Calculated properties

According to MS1, Ti2N2S (Cmc21) (+2% uniaxial strain along [001]) has a calculated minimum vertical band gap of 1.732 eV.

According to LDA, Al5GaSbAs5 (Pmm2, #25) has a calculated minimum vertical band gap of 0.967 eV.

At the HSE06 level, ordered Zn0.25Hg0.75Te (Amm2, #38) (at the lattice parameters of CdHg3Te4) shows a calculated minimum vertical band gap of 0.161 eV.

At the rVV10 level, C3H6CrN2O6 (P21/m, #11) (pressurized to 1 GPa) shows a calculated minimum vertical band gap of 1.279 eV.

At the WC level, Al5InAs3P3 (P3m1, #156) (pressurized to 6 GPa) shows a calculated minimum vertical band gap of 1.384 eV.

According to r²SCAN, Al4CO4 (Cmc21, #36) (+0.5% strain applied along the [001] axis) has a calculated minimum vertical band gap of 4.485 eV.

According to r²SCAN, ZnLiSeH (R-3m, #166) has a calculated minimum vertical band gap of 2.978 eV.

According to HSE06+D3(BJ), C17H15NO4 (P1, #1) (under biaxial strain of -1% in the (001) plane) has a calculated minimum vertical band gap of 3.386 eV.

At the HSE06 level, SnPb5Se6 (P-3m1, #164) (under biaxial strain of +1% in the (11-20) plane) shows a calculated minimum vertical band gap of 0.600 eV, a strain energy of 1.671 meV/atom and an average in-plane normal stress (+ tensile, − compressive) of 0.938 GPa.

At the LC-ωPBE level, calcium ferrite-type Al2CaO4 (Pnma, #62) (pressurized to 4 GPa) shows a calculated minimum vertical band gap of 12.65 eV.

According to DSH, Ac2OH4 (R-3m, #166) has a calculated minimum vertical band gap of 4.544 eV.

According to r2SCAN+D3(BJ), C6H6IP (P21/m, #11) (-2.4% [010] uniaxial strain, lateral dimensions fixed) has a calculated minimum vertical band gap of 3.049 eV.

At the HSEsol level, Ga3Al5PAs7 (Pm) (-0.8% uniaxial strain along [001]) shows a calculated minimum vertical band gap of 1.809 eV.

At the LDA level, BaAs (P-6m2) (on the lattice of BaSb) (remark: doubtful: the gap is so narrow that the bands may be crossed or inverted) shows a calculated minimum vertical band gap of 0.611 eV.

At the HSE06 level, ZnNaCsS2 (C2/c, #15) (+1.5% strain applied along the [100] axis) shows a calculated minimum vertical band gap of 3.537 eV, a harmonic mean of the directional hole effective masses of 0.891 m_e, a strain energy of 0.259 meV/atom and a tension-positive uniaxial stress of 0.246 GPa.

When MoO3 (orthorhombic alpha-MoO3, Pnma) is measured, the smallest direct gap is 3.2 eV (nanostructure, diffuse reflectance spectroscopy). At the rev-vdW-DF2 level, MoO3-II (under biaxial strain of -0.5% in the (001) plane) shows a calculated minimum vertical band gap of 2.554 eV.

At the HSE06+D3(BJ) level, C18H12N2S2 (P-1, #2) shows a calculated minimum vertical band gap of 1.325 eV.

In the lab, unstrained MgSe (zinc blende, F-43m) shows a band gap of 4.05 eV (300 K). According to WC, wurtzite MgSe (P63mc) (-1.5% uniaxial strain along [11-20]) has a calculated minimum vertical band gap of 2.599 eV.

According to HSE06, Hg3BeS4 (P-43m, #215) (pressurized to 1 GPa) has a calculated minimum vertical band gap of 1.573 eV, a harmonic mean of the directional hole effective masses of 0.846 m_e and a median optical transition energy of 6.133 eV.

According to optB88-vdW, LiLa2NbO6 (P21/c) (+1% uniaxial strain along [001]) has a calculated minimum vertical band gap of 3.564 eV.

According to DD-PBE0, ZrSi3O8 (Cmmm, #65) has a calculated minimum vertical band gap of 5.474 eV.

In the lab, PtS (tetragonal, B17, P42/mmc) shows a band gap of 0.64 eV (polycrystal, thermal gap, p-type). According to HSE06@PBE, PtS (P42/mmc, #131) (under biaxial strain of +1.5% in the (001) plane) has a calculated minimum vertical band gap of 1.600 eV.

According to LDA, C13H16Ru (P-1, #2) (pressurized to 4 GPa) has a calculated minimum vertical band gap of 3.057 eV.

At the HSE06+D3(BJ) level, C5H5Cl3Ti (P21/m, #11) shows a calculated minimum vertical band gap of 3.828 eV.